First-principles data

1. BeCd2ZnSe4 (R3m), on the lattice of BeCd2ZnS4: LMBJ calculated minimum direct energy gap 2.416 eV
2. MgTe (R3m): TASK calculated minimum direct energy gap 4.754 eV [expt.: MgTe (F-43m): band gap = 3.5 eV (quoted in the Experimental column of Table 1)]